Calculated properties

Rb3LuO3 (C2/m, monoclinic)
functional: HSE06
calculated smallest valence-to-conduction band separation at the same k-point: 3.46 eV
crystallographic density Dx: 4.80 g/cc

Ca2MnSb2 (P42/mcm)
functional: r²SCAN
calculated smallest valence-to-conduction band separation at the same k-point: 0.66 eV

BaTa2O6 (barium metatantalate) (Pbam, orthorhombic)
functional: HSE06
calculated smallest valence-to-conduction band separation at the same k-point: 5.08 eV
lab value: BaTa2O6 (tetragonal, P4/mbm): band gap 3.8 eV

ZnS (zinc sulfide) (Pm-3n, cubic)
functional: r2SCANh
calculated smallest valence-to-conduction band separation at the same k-point: 3.21 eV
crystallographic density Dx: 3.32 g/cc
formation energy ΔEcp relative to the most competing phases: 147 meV atom⁻¹
lab value: ZnS (wurtzite, P63mc): density 4 g/cm³ (specific gravity); ZnS (zincblende, F-43m): band gap 3.7 eV (300 K)

Pd2SeS3 (P2_1, monoclinic)
functional: HSE06
calculated smallest valence-to-conduction band separation at the same k-point: 1.61 eV

Zn3Al2Te6 (R3, rhombohedral)
functional: HSEsol
calculated smallest valence-to-conduction band separation at the same k-point: 2.52 eV
crystallographic density Dx: 5.20 g/cc
formation energy ΔEcp relative to the most competing phases: 20 meV atom⁻¹

NiMn2WO6 (R3, rhombohedral)
functional: r2SCAN+U
calculated smallest valence-to-conduction band separation at the same k-point: 2.29 eV

Rb2As2Te (P2_1, monoclinic)
functional: HSE06
calculated smallest valence-to-conduction band separation at the same k-point: 1.86 eV
crystallographic density Dx: 3.95 g/cc
formation energy ΔEcp relative to the most competing phases: 78 meV atom⁻¹

β-copper(II) orthovanadate
functional: r²SCAN
calculated smallest valence-to-conduction band separation at the same k-point: 1.16 eV

CrO3 (Ama2)
functional: r2SCAN+U
calculated smallest valence-to-conduction band separation at the same k-point: 2.46 eV
lab value: optical gap 2.0 eV

Tl5Te2Br (I4/mcm, tetragonal)
functional: HSE06
calculated smallest valence-to-conduction band separation at the same k-point: 0.32 eV

As2TeSe2 (C2)
functional: rev-vdW-DF2
calculated smallest valence-to-conduction band separation at the same k-point: 0.73 eV

KNaMn2As2 (P4/nmm, tetragonal)
functional: r²SCAN
calculated smallest valence-to-conduction band separation at the same k-point: 1.23 eV

InSiTe3 (P-31m, trigonal)
functional: HSE06
calculated smallest valence-to-conduction band separation at the same k-point: 1.25 eV

NaCl3 (Pc)
functional: HSE06
calculated smallest valence-to-conduction band separation at the same k-point: 3.90 eV

Pb2GeSe4 (Ama2, orthorhombic)
functional: HSEsol
calculated smallest valence-to-conduction band separation at the same k-point: 1.83 eV
calculated SOC-corrected band gap: 1.20 eV
crystallographic density Dx: 6.95 g/cc
formation energy ΔEcp relative to the most competing phases: 17 meV atom⁻¹
lab value: Pb2GeSe4 (I-43d): band gap 1.42 eV (optical); Pb2GeSe4 (α, monoclinic): density 6.74 g/cm³ (X-ray density)